DFT results

crystal; symmetry; system; functional; remark; result; expt.
MoSeTe; Pm, #6; uniaxial strain ∥ [001]: +0.5%; rev-vdW-DF2; -; "lattice parameter a 5.908 angstrom; length of lattice vector b 3.416 angstrom; c 13.72 angstrom; calculated density 7.256 g/cm3; mean nearest-neighbor separation 2.606 angstrom; minimum first-shell coordination distance d_min of Se 2.538 angstrom"; -
AlCuO2; P3m1, #156; -; DFT-r2SCAN; doubtful: it includes the strain energy of another functional's geometry; ΔEf -1.80 eV atom⁻¹; -
Al2B3N3P2; Cm, #8; external pressure of 5 GPa; DFT-PBE; -; volume per atom 10.0 Å³ per atom; -
WSnNa6O8; P2, #3; -1.2% equibiaxial strain in (001); DFT-PBEsol; doubtful; hole conductivity effective mass (directional harmonic mean) 2.595 m₀; -
Nb3Ti2CN4; Immm, #71; (010) plane strained biaxially by +2.4%, remaining dimensions unchanged; DFT-PBEsol; -; "electronic density of states near the Fermi level (within about 0.2 eV) 0.437 states/eV per atom; average of the two in-plane principal stresses (tension taken as positive) 15.80 GPa"; -
NiCd4O5; R-3m, #166; -; PBE+U; -; net magnetization 0.20 μB per atom; -
β-tin-type InSb; I-4m2; +1.6% biaxial strain in the (001) plane; PBE+D3(BJ); -; volume per atom 27.7 Å³ per atom; unstrained InSb (F-43m): volume = 34.12 Å³/atom (diffraction)
Mo2Te3S; -; two-dimensional (2D) nanosheet, under an in-plane biaxial strain of +4.8%; DFT-r2SCAN; -; theoretical band gap 0.46 eV; -